Simulation summary

At the LAK level, HfMgSi2O7 (C2) (remark: doubtful: it includes the strain energy of another functional's geometry) shows an E_form of -3.34 eV per atom.
According to PBE, ordered Cd0.5Zn0.5S (Pmn2_1) has a volume of 23.0 Å^3/atom.
According to PET-MAD-S 1.6 (machine-learned potential), Al3Ga4InSb8 (R3m) has an E_form of -0.24 eV per atom.
Experiment gives Ga2O3 (alpha (corundum, rhombohedral), R-3c) an electron mass of 0.297 m_e (film, in the basal plane, infrared ellipsometry). At the LDA level, corundum-type Ga2O3 (biaxially strained by -1.5% in the (0001) plane) shows a m_e* of 0.24 m_e.
According to r2SCAN, Ag3In3Sn2 (Pmm2) (at 4 GPa) has a longest Ag bond length in the first coordination shell of 3.279 angstrom and a relative change in volume ΔV/V_0 of -6.210 %.
According to PET-OMat-S (machine-learned potential), ordered Ir2Si0.5Ge0.5 (P-6m2) has a volume of 14.4 Å^3/atom.
At the PET-OMAD-S (machine-learned potential) level, In6Al2N7As (Cm) (+1.12% shear strain between [001] and [010]) shows a ΔE vs. the undeformed cell of 0.262 meV atom⁻¹ and a σ_shear of 0.470 GPa.
According to SevenNet-0 (machine-learned potential), Co2ThH2 (P6/mmm) has a bulk modulus B of 131 GPa.
According to PBE+D3(BJ), rock-salt LaAs (Fm-3m) (biaxially strained by -1.2% in the (001) plane) (remark: without LO-TO splitting) has a highest phonon wavenumber at q = 0 (without LO–TO splitting) of 151 cm⁻¹.
Experimentally, Si3P4 (P-43m) has a highest zone-centre phonon of 494 cm⁻¹ (nanostructure, infrared absorption). According to PET-OMAD-S (machine-learned potential), Si3P4 (I-43d) (remark: without LO-TO splitting) has a highest phonon wavenumber at q = 0 (without LO–TO splitting) of 504 cm⁻¹.
Experimentally, unstrained H2NiO2 (P-3m1) has a highest zone-centre phonon of 3639 cm⁻¹ (powder, 295 K, infrared absorption). According to r2SCAN+rVV10, H2NiO2 (P-3m1) (biaxially strained by +1.5% in the (0001) plane) (remark: without LO-TO splitting) has a highest phonon wavenumber at q = 0 (without LO–TO splitting) of 3746 cm⁻¹.
Experiment gives unstrained Pd3Nb (I4/mmm) a volume of 14.90 Å³/atom (diffraction). At the PET-OMat-S (machine-learned potential) level, alpha-Pd3Nb (biaxially strained by -2.4% in the (100) plane) shows a volume of 15.4 Å^3/atom.